Calculated properties

Crystal, Space group, Case, Method, Remark, Result, measured
L11 CoPt, -, -3% uniaxial strain along [0001], DFT (PBEsol), -, "density of states within about 0.2 eV of the Fermi level 1.083 states/eV per atom; mean Fermi velocity 3.823 10⁵ m/s; spin polarisation near the Fermi level -64.08 %; largest spin moment on one atom 1.823 μB; uniaxial stress, positive in tension -11.82 GPa", "unstrained CoPt (CuAuI type, P4/mmm): ordered moment 1.6 μB (for Co, atomically ordered)"
SiGe, P3m1, -, PET-MAD-S 1.6 (machine-learned potential), -, volume 21.4 Å³ per atom, -
monoclinic In2GaSb3N6, "Cm, No. 8", -, revTPSS, -, calculated smallest direct gap 0.857 eV, -
orthorhombic molybdenum rhenium telluride (Mo3ReTe8), "Pmm2, No. 25", -, rSCAN, doubtful: it includes the strain energy of another functional's geometry, formation energy -0.19 eV per atom, -
tetragonal potassium mercury oxide (K2HgO2), "I4/mmm, No. 139", -1% uniaxial strain along [110], DFT (PBEsol), -, lattice constant a 3.875 Å; lattice constant c 13.97 Å; density 4.920 g/cm³; mean distance to the nearest neighbour 2.242 Å; shortest distance from O to its first shell of neighbours 1.981 Å; longest distance from O to its first shell of neighbours 1.981 Å, "unstrained K2HgO2 (I4/mmm): a = 3.928, c = 13.88 Å (diffraction)"
In4Se3, Pnnm, +1.2% biaxial strain in the (001) plane, DFT (PBEsol), -, longest distance from Se to its first shell of neighbours 3.123 Å; strain normal to the (001) plane -0.947 %, -
ZnSnSb2, I-42d, +1.6% uniaxial strain along [001], DFT (PBEsol), -, "energy relative to the unstrained cell 1.097 meV/atom; uniaxial stress, positive in tension 0.750 GPa", -
MoS2, -, "sheet, +2.4% biaxial strain in its plane", PET-OMat-S (machine-learned potential), -, lowest optical phonon at the zone centre (negative if imaginary) 265.8 cm⁻¹, -
Cu7Al2Ga2, P-6m2, +1% uniaxial strain along [1-100], DFT (PBE), -, volume 13.8 Å³ per atom, -
delafossite CuRhO2, R-3m, +1.5% biaxial strain in the (0001) plane, DFT (PBEsol), without LO-TO splitting, highest zone-center phonon 695 cm⁻¹, -
InAu3O2, Cmme, -, r2SCAN meta-GGA, -, formation energy -0.13 eV per atom, -
tetragonal Ru-Pt-Ni compound RuPt2Ni, "P4/mmm, No. 123", -1.2% uniaxial strain along [110], DFT (PBEsol), -, lowest optical phonon at the zone centre (negative if imaginary) 114.1 cm⁻¹, -
monoclinic zirconium platinum sulfide (ZrPtS4), "P2/m, No. 10", -0.75% biaxial strain in the (100) plane, r²SCAN+D3(BJ), -, electron effective mass 0.44 electron masses, -
hexagonal tungsten titanium selenide (WTiSe4), "P-6m2, No. 187", -, rev-vdW-DF2, -, formation energy -0.77 eV per atom, -
orthorhombic lithium cobalt oxide (LiCo2O4), "Imma, No. 74", -, DFT (PBEsol), -, density of states within about 0.4 eV of the Fermi level 0.608 states/eV per atom; largest spin moment on one atom 2.297 μB, -
BeCd2HgSe4, Pm, -, DFT (PBE), -, volume 26.4 Å³ per atom, -